DFT results

## stishovite (silica)
GGA-PBEsol results
remark: doubtful: it includes the strain energy of another functional's geometry
energy relative to the P1 structure: 27.51 meV/atom

## Al8C3Sn3 in C2/m
GGA-PBEsol results
formation energy: 0.23 eV/atom

## rubidium hydroxide in P2_1/m, (001)-plane biaxial strain: +1.6%
GGA-PBE results
theoretical band gap: 3.04 eV

## α-Ti in P63/mmc, +2.4% biaxial strain in the (0001) plane, other dimensions held
GGA-PBEsol results
remark: without LO-TO splitting
highest zone-center phonon frequency: 185 cm-1

## galena (PbS) in Fm-3m, +2.25% biaxial strain in the (001) plane
DFT-LDA results
energy relative to the unstrained cell: 12.71 meV/atom
mean in-plane stress, positive in tension: 3.423 GPa

## fcc cobalt monohydride
r²SCAN results
volume: 6.3 Å³/atom

## Mn2SbPSe6 in R3, (0001)-plane biaxial strain: -1.2%
rVV10 results
lattice constant a: 6.480 Å
lattice constant c: 19.82 Å
density: 5.088 g/cm³
mean distance to the nearest neighbour: 2.464 Å
shortest distance from Se to its first shell of neighbours: 2.317 Å
longest distance from Se to its first shell of neighbours: 2.732 Å

## InAlO3 in R32, ordered R32 structure with 12% unlike-atom pairs
GGA-PBE results
volume: 11.0 Å³/atom

## TaW2ReSe8 in Pmm2
PBE+D3(BJ) results
density of states within about 0.4 eV of the Fermi level: 0.379 states/eV per atom

## calcite-type scandium borate
CHGNet 0.3.0 (machine-learned potential) results
volume: 10.3 Å³/atom
observed: volume = 9.93 Å³/atom (diffraction)

## NaGaSeTe in P4/mmm
optB86b-vdW results
density of states within about 0.2 eV of the Fermi level: 0.716 states/eV per atom
mean Fermi velocity: 2.858 10⁵ m/s

## rhombohedral antimony in R-3m
GGA-PBE results
elastic constant C44: 28.89 GPa
Poisson's ratio (Hill average): 0.218
longitudinal speed of sound in a polycrystal: 3.225 km/s
transverse speed of sound in a polycrystal: 1.936 km/s
elastic Debye temperature: 201.2 K
observed: C44 = 39.5 GPa (α-As type), Poisson's ratio = 0.25 (α-As type), longitudinal speed of sound = 3.14 km/s (298 K), transverse speed of sound = 1800 m/s (α-As type), Debye temperature = 210 K (rhombohedral, calorimetric)

## AlBAsSb in R3m
PBE+D3(BJ) results
mean electron effective mass: 0.32 m_e

## ordered MgS0.25Se0.75 in Pm, -3.6% uniaxial deformation along [001]
vdW-DF-cx results
volume: 25.8 Å³/atom

## La7Ir3 in P6_3mc
r²SCAN results
volume: 29.5 Å³/atom

## Pd2As in Cmc2_1, (001)-plane biaxial strain: +0.75%
r²SCAN results
longest distance from As to its first shell of neighbours: 2.974 Å
strain normal to the (001) plane: -0.746 %

## scandium antimonide in Fm-3m, 16 GPa
r²SCAN results
density of states within about 0.2 eV of the Fermi level: 0.150 states/eV per atom

## RuIrCuPt in P4mm
rSCAN results
formation energy: -0.05 eV/atom

## ordered Si0.5Ge0.5 in R-3m
HSE results
theoretical smallest direct gap: 1.080 eV

## NiMoP2 in P6_3/mmc, -1.2% uniaxial deformation along [0001]
GGA-PBE results
lattice constant a: 3.363 Å
lattice constant c: 11.04 Å
density: 6.657 g/cm³
mean distance to the nearest neighbour: 2.343 Å
shortest distance from P to its first shell of neighbours: 2.302 Å
longest distance from P to its first shell of neighbours: 2.467 Å

## Ga2Al2SbAs3 in Cm, (010)-plane biaxial strain: +1.5%
MACE-MPA-0 (machine-learned potential) results
energy relative to the unstrained cell: 4.201 meV/atom
mean in-plane stress, positive in tension: 1.774 GPa

## Hg3S2Se in Cm
Stillinger-Weber (force field) results
volume: 26.1 Å³/atom

## Ti2N2O in Cmc2_1, (100)-plane biaxial strain: -1%
r²SCAN results
volume: 16.2 Å³/atom

## W2SeTe3 in P-3m1
rVV10 results
hole mass (harmonic mean over directions): 0.668 m_e
shear modulus (Hill average): 29.85 GPa
Young's modulus (Hill average): 72.79 GPa
highest zone-centre vibration of the computed cell: 258.7 cm⁻¹
energy relative to the P3m1 order with 7% unlike pairs: 0.993 meV/atom
Poisson's ratio (Hill average): 0.219